DFT results

(311)-oriented cubic SrF$_2$ surface (Fm-3m), film thickness 8.8 Å
functional: HSE06@PBE
electron affinity: 1.26 eV

Ga3PAs2 (P3m1), (11-20) surface, 7.9 Å film
functional: r2SCAN+D3(BJ)
electron affinity: 4.03 eV

MgAu2SiS4 (Pmn21), sheet, 1 layer
functional: optB86b-vdW
electron affinity: 3.59 eV

Br2 Ge1 N2 Sn3, 2D slab
functional: HSEsol
remark: doubtful
electron affinity: 4.64 eV

(11-20)-oriented Ag1 In1 Se2 surface (P3m1), film thickness 8.6 Å
functional: DFT (LDA)
electron affinity: 4.85 eV

Mo1 Se4 W1, 2D slab
functional: DFT-r2SCAN
electron affinity: 3.73 eV

S5 Se3 Sn4 (Pm), 2D slab, 1 layer thick
functional: HSE06@PBE
remark: doubtful
electron affinity: 4.90 eV

wurtzite GaN (P63mc), (10-10) surface, 11.0 Å film
functional: HSE06@PBE
electron affinity: 3.68 eV
experiment: electron affinity = 4.06 eV ((10-10) face, scanning tunnelling spectroscopy in vacuum)

(110)-oriented Hf1 O4 Si1 surface (I4$_1$/amd), film thickness 7.0 Å
functional: HSE06@PBE
electron affinity: 3.20 eV

Pt2 S1 Se7 Sn2, 2D slab
functional: DFT-PBEsol
remark: doubtful: the reference from which the result counts may be unsound
electron affinity: 4.58 eV

Sn2SSe3 (Pm), sheet, 3 layers
functional: PBE+D3(BJ)
remark: doubtful
electron affinity: 5.41 eV

alpha-Ga2O3 (R-3c), (0001) surface, 6.7 Å film
functional: DFT-PBEsol
electron affinity: 4.09 eV
experiment: Ga2O3 (β): electron affinity = 4 eV (bulk)

(010)-oriented C1 Cl2 N2 Sr2 surface (C2/m), film thickness 4.2 Å
functional: revPBE+D3(BJ)
electron affinity: 1.78 eV

4H-Ge (P63/mmc), (0001) surface, 6.7 Å film, hydrogen-capped
functional: DFT-PBE
electron affinity: 4.07 eV

LuNbO4 (P2/c), (001) surface, 5.2 Å film
functional: HSE06@PBE
electron affinity: 2.59 eV

(110)-oriented Te1 Zn1 surface (F-43m), film thickness 10.9 Å
functional: DFT-PBE
electron affinity: 3.58 eV
experiment: Te1 Zn1 (zincblende, F-43m): electron affinity = 3.53 eV

(11-20)-oriented Hg1 Te2 Zn1 surface (P3m1), film thickness 9.0 Å
functional: DFT-PBE
electron affinity: 4.05 eV

(100)-oriented monoclinic InGaO$_3$ surface (C2/m), film thickness 12.7 Å
functional: DFT-PBE
electron affinity: 4.98 eV

S3 Sb2 (C2/m), 2D slab, 1 layer thick
functional: PBE+D3(BJ)
electron affinity: 4.71 eV

diaspore (HAlO$_2$), (010) slab, film thickness 7.1 Å
functional: PBE+D3
electron affinity: 2.54 eV

Pt1 S2 (P-3m1), 2D slab, N = 4 layers
functional: PBE+D3(BJ)
electron affinity: 4.89 eV

NaMo3Se3 (P63/m), (0001) surface, 8.9 Å film
functional: PW91
electron affinity: 4.25 eV

In1 P1, (110)-oriented film, t ≈ 8 Å, outermost P atoms replaced with Sb
functional: DFT-PBE
electron affinity: 3.65 eV

(11-20)-oriented Al1 Ga2 Sb3 surface (P3m1), film thickness 4.4 Å
functional: DFT-r2SCAN
electron affinity: 3.77 eV